First-principles data

- Cs2WO(O2)F4 in Cmc21: r2SCAN+rVV10 modulus of rigidity (G) 7 GPa, tensile modulus 19 GPa
- HgNaAs$_7$O$_{18}$ in R3m: r2SCAN+rVV10 volume per atom 11.3 Å³/atom
- Sn$_2$Te$_2$Se in C2/m: r2SCAN+rVV10 ⟨γ⟩_Wulff 0.32 J m⁻², Wulff area fraction of the main facet family 28 %, equilibrium crystal shape (ECS) flatness 1.17, elongation of the equilibrium morphology 1.21, equilibrium morphology sphericity 0.91, formation energy at a particle size of 5 nm -0.200 eV atom⁻¹
- Y2SnSb in R-3m, (10-11) surface: r2SCAN meta-GGA E$_{surf}$ 0.82 J m⁻²
- Ba$_2$Y$_2$C$_5$N$_{10}$ in C2/m: r2SCAN meta-GGA heat of formation -0.90 eV atom⁻¹
- ScAl2Ge2 in P-3m1, (01-13) surface: r2SCAN meta-GGA E$_{surf}$ 0.74 J m⁻²
- FeMn$_2$NaO$_6$ in C2/m: r2SCAN+U heat of formation -1.86 eV atom⁻¹
- Cu$_2$S (cuprous sulfide) in P2$_1$: r2SCAN meta-GGA heat of formation -0.18 eV atom⁻¹; vs lab value: Cu2S (P21/c): formation enthalpy = -19 kcal/mol, or -0.275 eV/atom (crystalline, from alpha sulfur)
- Ga$_2$BaSe$_3$S in Ama2, (110) slab: r2SCAN meta-GGA ionization potential 6.12 eV
- BeHf$_8$NaTe$_4$ in I$\bar{4}$: r2SCAN+rVV10 crystallographic density D$_x$ 9.24 g/cm^3, energy relative to the most stable decomposition products 187 meV per atom, cohesive energy 5.29 eV atom⁻¹, DOS(E$_F$) 0.49 per eV per atom
- Mo$_2$NbCuSe$_6$ in P2/m: r2SCAN+rVV10 heat of formation -0.72 eV atom⁻¹
- K2Sc6Se6S3 in P2/m, (001) surface: r2SCAN meta-GGA E$_{surf}$ 0.54 J m⁻²
- Hf$_6$Sc$_5$N$_{12}$ in C2/m: r2SCAN meta-GGA (remark: metallic, and in good metals electrons carry most of the heat) average sound velocity v$_m$ 4.83 km s⁻¹, max. P-wave velocity V$_P$ over all directions 7.51 km s⁻¹, minimum acoustic velocity v$_{min}$ over all propagation directions 4.20 km s⁻¹, polycrystalline specific acoustic impedance ρv_L 64.3 MRayl, κ$_{min}$ (Cahill, 300 K) 1.35 W/mK
- CuRb$_{17}$C$_{18}$O$_{18}$N$_{18}$ in C2: r2SCAN meta-GGA volume per atom 16.3 Å³/atom
- DyMgB5O10 in P21/c: r2SCAN meta-GGA crystallographic density D$_x$ 4.42 g/cm^3, energy relative to the most stable decomposition products -9 meV per atom
- GaTaTe2 in P-6m2, (10-12) surface: r2SCAN meta-GGA E$_{surf}$ 0.13 J m⁻²
- Ba3Co(CN)3 in P63/m, interstitial H: r2SCAN, against HSE06's band edges donor ionization energy 0.49 eV, deepest defect level measured from the nearest band edge 0.49 eV, defect acceptor level above the valence band edge 0.69 eV, H⁺ interstitial formation energy at the valence band edge -0.08 eV
- Hf$_6$CsSi$_{10}$Te$_2$ in P$\bar{4}$m2: r2SCAN+rVV10 heat of formation -0.69 eV atom⁻¹
- OsSn$_7$Si$_{16}$O$_{48}$ in P2: HSE06 hybrid DFT calculated band gap 2.20 eV
- Fe3Al2Si3 in P-1: r2SCAN meta-GGA calculated band gap 0.41 eV; vs lab value: band gap = 0.18 eV (polycrystal, Arrhenius plot of resistivity)
- Rb4Y3BiO8 in P63/mmc, (10-11) surface: r2SCAN+rVV10 (remark: about 0.5 eV more on a face of like energy; a learned potential puts a cut that couldn't be used 0.08 J/m² lower) semilocal ionization energy 3.81 eV, electron affinity (semilocal DFT) 0.67 eV
- NaCaBiMoO6(20-1) in P21, monoclinic: r2SCAN meta-GGA E$_{surf}$ 0.31 J m⁻²
- AlW$_8$ in I4/mmm: r2SCAN meta-GGA modulus of rigidity (G) 133 GPa, tensile modulus 346 GPa
- Cd$_2$HgSe$_2$S in Cmc2$_1$: HSE06 hybrid DFT calculated band gap 1.20 eV